1. rhombohedral AsI3 (arsenic triiodide) (R-3): PET-MAD-S 1.6+D3(BJ) (machine-learned potential) volume 38 Å³ per atom; vs experiment: volume = 40.19 Å³/atom (diffraction)
2. monoclinic CdAsTe3 (C2/m): MACE-MPA-0 (machine-learned potential) (remark: doubtful: it includes the strain energy of another functional's geometry) formation enthalpy 0.0 eV per atom
3. trigonal TaSi2C3 (P3m1): SCAN (remark: doubtful) near-Fermi-level density of states (DOS, window half-width ≈ 0.4 eV) 0.175 states/eV per atom
4. cubic GdPtHgZn (F-43m): PET-OMat-S (machine-learned potential) (remark: without LO-TO splitting) highest-frequency Γ mode without LO–TO splitting 123 cm⁻¹
5. trigonal PbGe7 (P3m1): GFN1-xTB (tight binding) lowest ω_opt(Γ) (< 0 if imaginary) 27.74 cm⁻¹
6. rhombohedral bismuth ferrite (R3c): PBE formation enthalpy -1.2 eV per atom
7. cubic Ni (nickel) (Fm-3m): r2SCAN Debye temperature ΘD from the average sound velocity 522.9 K; vs experiment: Debye temperature = 474 K (from elastic constants, room-temperature elastic data)
8. rhombohedral ordered Al0.5Ga1.5O3 (R3), under biaxial strain of +2% in the (0001) plane: PBE length of lattice vector a 5.095 Å, c-axis lattice parameter 13.32 Å, mass density 5.523 g cm⁻³, average distance from each atom to its closest neighbor 1.948 Å, shortest center-to-vertex distance in the Al coordination polyhedron 1.921 Å, first-shell Al bond distance (max.) 2.002 Å
9. rhombohedral BiRu2AsO6 (R3), under biaxial strain of +0.5% in the (0001) plane: PBEsol volume 12 Å³ per atom
10. tetrataenite (FeNi): r2SCAN (remark: doubtful: it includes the strain energy of another functional's geometry) E − E(CuPt-type) -109.2 meV per atom
11. ZrAlB4 (Pmmm): PBE B0 216 GPa
12. monoclinic ordered Hf0.5Zr0.5O2 (Pc), under biaxial strain of -2.4% in the (001) plane: PBEsol E_strained − E_unstrained 16.05 meV per atom, mean in-plane stress (negative in compression) -9.475 GPa